Calculated properties

formula, symmetry, system, theory, remark, calculated band gap [eV], experimental value
In2GaAsBi2, Cm, -, DFT (PBEsol), -, 0.0, -
Ta2AlC MAX phase, P63/mmc, "+2.4% biaxial strain in the (10-10) plane, other dimensions held", r²SCAN+SOC, -, 0.0, "unstrained Ta2AlC (211 MAX phase, P63/mmc): band gap = 0 eV (a metal, no gap)"
In2Ga2Al3P7, R3m, -, HSE06 hybrid DFT, -, 1.8, -
Hg2Be2SSe3, P3m1, -, HSE06 hybrid DFT, -, 0.9, -
PbZn3TeSe2S, Pm, -, r²SCAN50, -, 4.0, -
Cu2HfAs2, P-3m1, -, r2SCAN meta-GGA, -, 0.0, -
NaCaBi, F-43m, -, HSE06 hybrid DFT, -, 1.6, -
TiMo2CN2, I4mm, -, HSE06 hybrid DFT, -, 0.0, -
ZnGaAlSeTe3, P1, -, HSE12, -, 2.5, -
Cu3AsS4, P-43m, ε_biax = +0.8% in the (001) plane, revTPSS, -, 0.0, unstrained Cu3AsS4 (phase not stated): band gap = 1.24 eV (298 K)
In2Ga5N4As3, Cm, -, MS0, -, 0.0, -
W2NiSi, P4/mmm, -, HISS, -, 0.0, -
Pb4SnTe5, Immm, -, HSE06 hybrid DFT, -, 0.9, "Pb0.8Sn0.2Te (alloy, Fm-3m): band gap = 0.21 eV (300 K, p-type, electrolyte contact, near-surface region, capacitance-voltage extrapolation)"
Pt8Co2ZnHg, I4/mmm, -, PBEsol+DMFT, -, 0.0, -
TiAuIn2, P4/mmm, -, HISS+SOC, -, 0.0, -
Mg2Cd3SSe4, R3m, "+1.5% biaxial strain in the (0001) plane, other dimensions held", HSE06 hybrid DFT, -, 2.0, -
SrMgS2O8, P-3m1, at the lattice parameters of CaMgS2O8, DFT (PBEsol), -, 6.1, -
B3P2N, P3m1, -, HSE06 hybrid DFT, -, 1.1, -
BaMgAgGe2, I-4m2, -, r²SCAN+D3(BJ), -, 0.0, -
RbZn2BO3Br2, R32, -, HSE06 hybrid DFT, -, 5.4, optical gap = 5.79 eV (UV absorption edge)
V4GeSn3, P-43m, -, r²SCAN+SOC, not the ground state, 0.0, -
zincblende CdTe, -, "+1.6% strain along [110], no Poisson relaxation", PBEsol+D3, -, 0.7, unstrained CdTe (F-43m): band gap = 1.5 eV (bulk)
zincblende MgTe, -, "(001) in-plane biaxial strain of +1.6%, no out-of-plane cell relaxation", HSE06 hybrid DFT, -, 3.1, unstrained MgTe (F-43m): band gap = 3.5 eV (quoted in the Experimental column of Table 1)
CuAgCdGeS3Se, P1, -, LC-ωPBE, -, 6.3, -
SnC, Imm2, at the lattice parameters of GeC, HSE06 hybrid DFT, -, 0.0, -
InScO3, Imma, on the lattice of YScO3, HSE06 hybrid DFT, -, 2.6, -
Pb4CdSTe4, R-3m, ε_biax = +0.8% in the (0001) plane, MS-PBEl, -, 0.6, -
Zn5S4Se, Imm2, -, RS-DDH, -, 3.2, -
Ge2BiSbTe5, R3m, -, PBE0, doubtful, 0.8, -
CdZn2HgSeTe3, Cm, -, r2SCAN meta-GGA, -, 0.7, -
Zr2N, P42/mnm, -, HSE06 hybrid DFT, -, 0.0, -
MgAcSiBr, R-3m, on the lattice of MgAcGeBr, r²SCAN+D3(BJ), -, 1.1, -